{"formula": "CaFe2O4-type Co₂CaO₄", "case": "+0.5% uniaxial strain along [100]", "xc": "DFT (PBEsol)", "calculated E_gap [eV]": 0.39}
{"formula": "PdMn", "sg": "No. 12", "measured": "PdMn (P4/mmm): band gap 0 eV (metallic, no gap)", "xc": "DFT (PBEsol)", "calculated E_gap [eV]": 0.00}
{"formula": "Li₈GeO₆", "sg": "No. 148", "case": "+1.6% biaxial strain in the (0001) plane", "xc": "HSE06 hybrid DFT", "calculated E_gap [eV]": 5.84}
{"formula": "KLaTi2O6", "sg": "Amm2", "xc": "GW (G₀W₀@PBEsol)", "calculated E_gap [eV]": 3.63}
{"formula": "BaSrTi2O6", "sg": "Cm", "measured": "Ba0.5Sr0.5TiO3 (alloy, Pm-3m): optical gap 3.05 eV (film, spin-coated at 5500 rpm on Si(100), annealed 850 C, reflectance Tauc plot)", "xc": "SCAN", "calculated E_gap [eV]": 2.73}
{"formula": "VTiHf₂O₈", "sg": "No. 8", "case": "+2% biaxial strain in the (100) plane", "xc": "r2SCAN meta-GGA", "calculated E_gap [eV]": 0.69}
{"formula": "CdPt₃Se₄", "case": "two-dimensional structure", "xc": "DFT (PBE)", "calculated E_gap [eV]": 0.40}
{"formula": "ordered Sn₀.₂Si₀.₃Ge₀.₅", "sg": "No. 119", "case": "+1.5% biaxial strain in the (100) plane", "xc": "DFT (PBEsol)", "calculated E_gap [eV]": 0.00}
{"formula": "cesium hexachloroplatinate", "sg": "No. 225", "case": "+1.5% uniaxial strain along [001]", "measured": "unstrained Cs2PtCl6 (Fm-3m): optical gap 2.16 eV (powder)", "xc": "GW (G₀W₀@PBE)", "calculated E_gap [eV]": 4.47}
{"formula": "rock-salt strontium sulfide", "sg": "No. 225", "measured": "band gap 4.3 eV (rock salt, indirect)", "xc": "r2SCAN meta-GGA", "calculated E_gap [eV]": 2.90}
{"formula": "MgGeN2", "sg": "P3m1", "case": "-1.5% uniaxial strain along [0001]", "measured": "MgGeN2 (Pna21): band gap 4.28 eV (film, optical transmittance)", "xc": "TPSS", "calculated E_gap [eV]": 0.22}
{"formula": "AlB5N4P2", "sg": "Cm", "xc": "PBE0@PBE", "calculated E_gap [eV]": 2.12}
{"formula": "ordered Si₀.₂₅Ge₀.₇₅", "sg": "No. 115", "case": "-3% biaxial strain in the (001) plane, other dimensions held", "xc": "HSE06 hybrid DFT", "calculated E_gap [eV]": 0.79}
{"formula": "tetragonal barium titanate", "case": "+3% biaxial strain in the (110) plane, other dimensions held", "measured": "unstrained BaTiO3 (P4mm): band gap 3.2 eV", "xc": "GW (G₀W₀@PBE)", "calculated E_gap [eV]": 3.25}
{"formula": "SnTiMoSe6", "sg": "Cm", "xc": "DFT-LDA", "calculated E_gap [eV]": 0.00}
{"formula": "Ti8C5", "sg": "R-3m", "case": "-3.6% biaxial strain in the (0001) plane", "xc": "DFT-LDA", "calculated E_gap [eV]": 0.00}
{"formula": "VHI", "sg": "No. 194", "xc": "HSE06 hybrid DFT", "calculated E_gap [eV]": 0.00}
{"formula": "MnPTe₃", "case": "two-dimensional structure", "xc": "LDA (VWN)", "calculated E_gap [eV]": 0.00}
{"formula": "InCu₂ScO₄", "sg": "No. 164", "xc": "PBE0", "calculated E_gap [eV]": 2.70}
{"formula": "ZrSi2N4", "sg": "P21/m", "xc": "HSE06@PBE", "calculated E_gap [eV]": 3.26}
{"formula": "WTiO₅", "sg": "No. 26", "xc": "DFT (PBE)", "calculated E_gap [eV]": 0.87}
{"formula": "IrCo3GeSi3", "sg": "Pm", "xc": "DFT (PBE)", "calculated E_gap [eV]": 0.00}
{"formula": "cubic perovskite TlGeI₃", "xc": "HSE06@PBE", "calculated E_gap [eV]": 0.58}
{"formula": "In₂AlScO₆", "sg": "No. 146", "case": "-3% uniaxial strain along [0001]", "xc": "DFT (PBEsol)", "calculated E_gap [eV]": 2.56}
{"formula": "FeTiO₃", "sg": "No. 161", "case": "on the lattice of ScFeO3", "xc": "DFT (PBEsol)", "calculated E_gap [eV]": 0.00}
{"formula": "TiW₃ZrC₅", "sg": "No. 160", "case": "-2.4% biaxial strain in the (0001) plane", "xc": "DFT (PBEsol)", "calculated E_gap [eV]": 0.00}
{"formula": "Sn₂Cu₃Ni₃", "sg": "No. 25", "case": "+1% uniaxial strain along [001]", "xc": "DFT (PBEsol)", "calculated E_gap [eV]": 0.00}
{"formula": "ordered In₀.₂₅Ga₀.₂₅Al₀.₅Sb", "sg": "No. 8", "xc": "HSE06@PBE", "calculated E_gap [eV]": 0.74}
{"formula": "GeSb₂Se₄", "case": "two-dimensional structure", "xc": "PBE+D2", "remark": "doubtful: the gap is so narrow that the bands may be crossed or inverted", "calculated E_gap [eV]": 0.09}
{"formula": "ordered Ge₀.₂₅Si₀.₇₅O₂", "sg": "No. 149", "case": "P312 order with 50% unlike pairs", "xc": "DFT (PBEsol)", "calculated E_gap [eV]": 4.59}
{"formula": "HfCo₂Si₂", "sg": "No. 139", "case": "-2.4% biaxial strain in the (001) plane", "xc": "DFT (PBEsol)", "calculated E_gap [eV]": 0.00}
{"formula": "MgGeO3", "sg": "R-3", "case": "on the lattice of MgSiO3", "measured": "unstrained MgGeO3 (Pbca): optical gap 5.68 eV (polycrystal, 295 K, diffuse reflectance)", "xc": "DFT (PBE)", "calculated E_gap [eV]": 4.77}